Simulation summary

Calculations on Zn6Cd3BeS10 (Pm, no. 6) with PBEsol yield a calculated bandgap of 1.55 eV. With HISS+SOC, we obtain for Ga2Ir4Ca4SiGe (I4mm, no. 107) a calculated bandgap of 0.00 eV. Calculations on Ga2RuHf6 (P-62m, no. 189) (pressurized to 8 GPa) with r2SCAN yield a calculated bandgap of 0.00 eV. Calculations on Mg6Te5Se (C2/m) with HSE06 yield a calculated bandgap of 1.15 eV. With HSEsol, we obtain for In2CuPt2MnTi2 (P-4m2, no. 115) (remark: doubtful: the cell isn't fully relaxed) a calculated bandgap of 0.00 eV. With LDA, we obtain for Ni2RuW2Si4 (P3m1, no. 156) a calculated bandgap of 0.00 eV. With HSE06, we obtain for AlCo2Si (Fm-3m, no. 225) (antiferromagnetic order between adjacent (001) planes) a calculated bandgap of 0.00 eV. Calculations on MnSc2TeO8 (Cmmm, no. 65) (antiferromagnetic order between adjacent (110) planes) with HSE06 yield a calculated bandgap of 2.22 eV. Calculations on Al5InP3Sb3 (P3m1, no. 156) ((0001) plane strained biaxially by +1.6%) with HSE06 yield a calculated bandgap of 0.27 eV. With revPBE0, we obtain for Sr2BaS3 (C2/m, no. 12) a calculated bandgap of 4.08 eV. Calculations on GaSbSe (Cm, no. 8) (pressurized to 4 GPa) with mTASK yield a calculated bandgap of 1.70 eV. Calculations on FePd6Sb (P4/mmm) (-1.5% biaxial strain in the (001) plane) with r2SCAN yield a calculated bandgap of 0.00 eV. With r2SCAN, we obtain for ordered Si0.4Ge0.6 (R3m, no. 160) a calculated bandgap of 0.72 eV. In the lab, Si0.4Ge0.6 (alloy, amorphous) shows an optical gap of 1.41 eV (film, hydrogenated alloy). Calculations on C7H7BrN2S (P-1) (at 2 GPa) with LDA yield a calculated bandgap of 2.97 eV. Calculations on Ni3HoB2 (P6/mmm, no. 191) with LDA+U (remark: not the ground state) yield a calculated bandgap of 0.00 eV. With HSE06, we obtain for Ga3RhIr2Zr3 (P-62m, no. 189) a calculated bandgap of 0.00 eV. Calculations on LaMn2GeSi (I4mm) (+0.5% biaxial strain in the (001) plane) with PBEsol yield a calculated bandgap of 0.00 eV. With r2SCAN, we obtain for Sr2Ga2Se5 (Ima2) a calculated bandgap of 0.51 eV. With HSE06, we obtain for Hg2CdMgS4 (P3m1, no. 156) (fixed MgCdHg2Se4 cell) a calculated bandgap of 0.85 eV. Calculations on Al3B2As5 (Imm2, no. 44) (fixed Ga3B2As5 cell) with MS0 yield a calculated bandgap of 1.22 eV. With rev-vdW-DF2, we obtain for TeS2 (P-3m1, no. 164) a calculated bandgap of 0.16 eV. Calculations on 2H beta-CuCNS (-2.4% strain along [1-100], no Poisson relaxation) with r2SCAN0 yield a calculated bandgap of 3.79 eV. When unstrained CuCNS (P63mc) is measured, the band gap is 3.6 eV. With v2-sregTM, we obtain for CrSn2 (P6222) (+1.5% biaxial strain in the (0001) plane) a calculated bandgap of 0.00 eV. Calculations on WZ GaAs (+1.8% [0001]/[1-100] shear strain) with r2SCAN+D4 yield a calculated bandgap of 1.02 eV. When unstrained GaAs (zincblende, F-43m) is measured, the band gap is 1.42 eV (297 K, earlier measurement quoted from literature). With PBEsol+D3, we obtain for InSbS3Se (P1, no. 1) a calculated bandgap of 1.63 eV. With TPSS, we obtain for chalcopyrite AlAgS2 (pressurized to 2 GPa) a calculated bandgap of 2.21 eV. Experimentally, AlAgS2 (I-42d) has a band gap of 3.19 eV (the energy of the direct band-edge exciton, at 300 K, by thermoreflectance spectroscopy, on a single crystal). Calculations on PS3F (Pc, no. 7) ((100) plane strained biaxially by +2.4%) with revPBE0 yield a calculated bandgap of 4.14 eV. Calculations on LaLuGeN2O2 (P3m1) with HSE06 yield a calculated bandgap of 2.63 eV. Calculations on NbSe2 (Fmm2, no. 42) with HSE06+D3(BJ) yield a calculated bandgap of 0.00 eV. Measurements on NbSe2 (2H, P63/mmc) find a band gap of 0 eV (a metal, no gap). With B3LYP, we obtain for C12H6Te6 (C2/c, no. 15) a calculated bandgap of 1.71 eV. Calculations on Ag5Al4 (P-1) with r2SCAN yield a calculated bandgap of 0.00 eV. Calculations on Zn2Hg2SSe3 (P3m1) with B3PW91 yield a calculated bandgap of 1.11 eV.